First-principles data

When scheelite-type PbMoO4 is calculated with r²SCAN+rVV10 (remark: without LO-TO splitting), the highest phonon wavenumber at q = 0 (without LO–TO splitting) is 885 cm-1. When it is measured, the highest zone-centre phonon is 876 cm⁻¹ (tetragonal wulfenite, powder, Raman spectroscopy).

When hexagonal GeO2 is calculated with DFT-r2SCAN (remark: without LO-TO splitting), the highest phonon wavenumber at q = 0 (without LO–TO splitting) is 944 cm-1. As measured, GeO2 (P3121) has a highest zone-centre phonon of 960 cm⁻¹ (Raman).

We ran r²SCAN+rVV10 on NbSe2Cl2 (P-1, No. 2) (remark: without LO-TO splitting) and found that its highest phonon wavenumber at q = 0 (without LO–TO splitting) is 353 cm-1.

When SmBiV2O8 (I4132) is calculated with DFT-r2SCAN (remark: without LO-TO splitting), the highest phonon wavenumber at q = 0 (without LO–TO splitting) is 938 cm-1.

We ran DFT-r2SCAN on Na2LiVS4 (I-42m) (remark: without LO-TO splitting) and found that its highest phonon wavenumber at q = 0 (without LO–TO splitting) is 466 cm-1.

When Hf2ON2 (Immm, No. 71) is calculated with DFT-r2SCAN (remark: without LO-TO splitting), the highest phonon wavenumber at q = 0 (without LO–TO splitting) is 677 cm-1.

We ran r²SCAN+rVV10 on SrPbI4 (Pmc21) (remark: without LO-TO splitting) and found that its highest phonon wavenumber at q = 0 (without LO–TO splitting) is 131 cm-1.

We ran DFT-r2SCAN on NaBiSn2Te4 (C2/m) (remark: without LO-TO splitting) and found that its highest phonon wavenumber at q = 0 (without LO–TO splitting) is 139 cm-1.

When SrHgO2 (R-3m, No. 166) is calculated with DFT-r2SCAN (remark: without LO-TO splitting), the highest phonon wavenumber at q = 0 (without LO–TO splitting) is 656 cm-1.

We ran r²SCAN+rVV10 on K2PdTe (Cmcm, No. 63) (remark: without LO-TO splitting) and found that its highest phonon wavenumber at q = 0 (without LO–TO splitting) is 195 cm-1.

We ran DFT-r2SCAN on Cu2P2SeS (P21) (remark: without LO-TO splitting) and found that its highest phonon wavenumber at q = 0 (without LO–TO splitting) is 462 cm-1.

When KNaBe2F6 (P1, No. 1) is calculated with r²SCAN+rVV10 (remark: without LO-TO splitting), the highest phonon wavenumber at q = 0 (without LO–TO splitting) is 941 cm-1.